DFT results

DFT (PBEsol) run on V2O3 [R-3], (11-20) surface, 4.8 Å film (remark: doubtful) finished: spin polarisation in the vicinity of the Fermi level = 74.74 %
HSE06 hybrid DFT run on cubic Sr2FeNiO6 [#225], manganese-for-iron substitution (Mn_Fe), on 1 of 4 sublattice sites (remark: doubtful) finished: spin polarisation in the vicinity of the Fermi level = 58.98 %, net magnetic moment of the simulation cell (spin only) = 15 μB
r2SCAN meta-GGA run on Fr2MoCl6 [Fm-3m], neutral Fr vacancy, 36-atom cell finished: spin polarisation in the vicinity of the Fermi level = 99.98 %, net magnetic moment of the simulation cell (spin only) = 7 μB, largest single-site spin moment (m_max) = 1.329 μB
rMS-RPBEl run on B2 iron monosilicide, nickel-for-iron substitution (Ni_Fe), on 1 of 16 sublattice sites finished: spin polarisation in the vicinity of the Fermi level = 14.51 %, net magnetic moment of the simulation cell (spin only) = 2.004 μB, largest single-site spin moment (m_max) = 0.431 μB
r2SCAN+rVV10 run on VNi3Se4 [P-43m], Mn substituting for V, 1 in 4 finished: spin polarisation in the vicinity of the Fermi level = -13.22 %, net magnetic moment of the simulation cell (spin only) = 4.286 μB, largest single-site spin moment (m_max) = 3.068 μB
r2SCAN+rVV10 run on Ni3CuS8 [R-3], Zn substituting for Ni, 1 in 6 finished: spin polarisation in the vicinity of the Fermi level = 43.46 %, net magnetic moment of the simulation cell (spin only) = 8.002 μB, largest single-site spin moment (m_max) = 1.301 μB
r2SCAN meta-GGA run on GdNiO3 [R-3c], Ti substituting for Gd, 1 in 8 finished: spin polarisation in the vicinity of the Fermi level = 97.59 %, net magnetic moment of the simulation cell (spin only) = 58 μB, largest single-site spin moment (m_max) = 6.759 μB
DFT-LDA run on cubic RhCoZnAl [#216], (1 1 0) facet, 8.2-Å-thick slab (remark: doubtful) finished: spin polarisation in the vicinity of the Fermi level = -45.90 %
r2SCAN meta-GGA run on Ti2Sn [P63/mmc], Er substituting for Sn, 25% Er finished: spin polarisation in the vicinity of the Fermi level = -11.20 %, net magnetic moment of the simulation cell (spin only) = 3.018 μB, largest single-site spin moment (m_max) = 2.880 μB
r2SCAN meta-GGA run on rhombohedral MgVF6 [#148] finished: spin polarisation in the vicinity of the Fermi level = 100 %, largest single-site spin moment (m_max) = 0.870 μB
DFT (PBEsol) run on trigonal UCu2P2 [#164], (11-20) facet, 5.8-Å-thick slab finished: spin polarisation in the vicinity of the Fermi level = 96.21 %
HISS run on L21 MnRh2Al, (1 1 0) facet, 6.3-Å-thick slab (remark: doubtful) finished: spin polarisation in the vicinity of the Fermi level = -33.90 %
DFT (PBEsol) run on hexagonal CeZn5 [#191] (remark: doubtful) finished: spin polarisation in the vicinity of the Fermi level = 42.28 %
rMS-RPBEl run on NiAs-type aluminum arsenide [#194], manganese-for-aluminum substitution (Mn_Al), on 1 of 18 sublattice sites finished: spin polarisation in the vicinity of the Fermi level = 18.73 %, net magnetic moment of the simulation cell (spin only) = 3.498 μB, largest single-site spin moment (m_max) = 3.718 μB
DFT (PBEsol) run on cubic terbium hexaboride [#221], (1 1 1) facet, 9.4-Å-thick slab finished: spin polarisation in the vicinity of the Fermi level = -93.43 %, largest single-site spin moment (m_max) = 5.739 μB
DFT (PBEsol) run on cubic Cs2NaErCl6 [#225] finished: spin polarisation in the vicinity of the Fermi level = -99.98 %, largest single-site spin moment (m_max) = 2.815 μB
HSE03 run on hexagonal Ni3In, sodium-for-indium substitution (Na_In), on 1 of 6 sublattice sites (remark: doubtful: the average over energy may be far from the value at the Fermi level itself, and can even change the other way) finished: spin polarisation in the vicinity of the Fermi level = -31.72 %
AM05 run on tetragonal TiFe2Al [#123] (remark: doubtful: the average over energy may be far from the value at the Fermi level itself, and can even change the other way) finished: spin polarisation in the vicinity of the Fermi level = -38.22 %
r2SCAN meta-GGA run on tetragonal Pr2BiO2 [#139], (1 0 1) facet, 3.8-Å-thick slab (remark: doubtful) finished: spin polarisation in the vicinity of the Fermi level = 22.55 %
r2SCAN meta-GGA run on tetragonal VPt14Ni [#123], neutral platinum vacancy (Vac_Pt) (site 5 of 5), 32-atom supercell finished: spin polarisation in the vicinity of the Fermi level = 4.57 %, largest single-site spin moment (m_max) = 1.212 μB
r2SCAN meta-GGA run on tetragonal Co3Pt2Pd2Ni [#115], aluminum-for-cobalt substitution (Al_Co) (site 3 of 3), on 1 of 12 sublattice sites finished: spin polarisation in the vicinity of the Fermi level = -63.68 %, net magnetic moment of the simulation cell (spin only) = 31.61 μB, largest single-site spin moment (m_max) = 2.233 μB
r2SCAN meta-GGA run on tetragonal TaVPd6 [#123] (remark: doubtful: the average over energy may be far from the value at the Fermi level itself, and can even change the other way) finished: spin polarisation in the vicinity of the Fermi level = 66.50 %
rVV10 run on orthorhombic Nb2WReSe8 [#25], tellurium-for-selenium substitution (Te_Se) (site 3 of 4), on 1 of 16 sublattice sites finished: spin polarisation in the vicinity of the Fermi level = 2.07 %
SCAN+rVV10 run on FePt2Ga [I4/mmm], (100) surface, 3.9 Å film (remark: doubtful) finished: spin polarisation in the vicinity of the Fermi level = -46.47 %
DFT (PBEsol) run on cubic MnRh2Ga [#225], (1 1 0) facet, 4.2-Å-thick slab finished: spin polarisation in the vicinity of the Fermi level = 40.55 %, largest single-site spin moment (m_max) = 3.708 μB
r2SCAN+rVV10 run on cubic MnCu2In [#225], (1 1 0) facet, 6.5-Å-thick slab finished: spin polarisation in the vicinity of the Fermi level = -13.71 %, largest single-site spin moment (m_max) = 4.261 μB
v2-sregTM run on tetragonal TaFePt2 [#139], (1 0 0) facet, 3.8-Å-thick slab (remark: doubtful) finished: spin polarisation in the vicinity of the Fermi level = 16.32 %
LDA+U run on tetragonal DyCuAs2 [#129] finished: spin polarisation in the vicinity of the Fermi level = 1.90 %, largest single-site spin moment (m_max) = 5.008 μB [experiment: ordered moment = 10 μB (ZrCuSi2 type, for Dy, 2.5 K, neutron powder diffraction)]
r2SCAN meta-GGA run on FePd2Zn, (110) film, about 8 Å thick, with Ag for the outermost Zn (remark: doubtful) finished: spin polarisation in the vicinity of the Fermi level = -49.63 %
r2SCAN meta-GGA run on TiIrCoAl [F-43m], Cu substituting for Ir, 1 in 8 (remark: doubtful: the average over energy may be far from the value at the Fermi level itself, and can even change the other way) finished: spin polarisation in the vicinity of the Fermi level = 60.83 %
MS1 run on orthorhombic CuFe2S3 [#62], chlorine-for-sulfur substitution (Cl_S) (next to 2 Cu and 2 Fe), on 1 of 12 sublattice sites finished: spin polarisation in the vicinity of the Fermi level = 8.72 %, net magnetic moment of the simulation cell (spin only) = 3.43 μB, largest single-site spin moment (m_max) = 1.700 μB
DFT (PBEsol) run on cubic MnFe2Si [#225], beryllium-for-iron substitution (Be_Fe), 12.5% Be doping (remark: doubtful: the average over energy may be far from the value at the Fermi level itself, and can even change the other way) finished: spin polarisation in the vicinity of the Fermi level = 76.00 %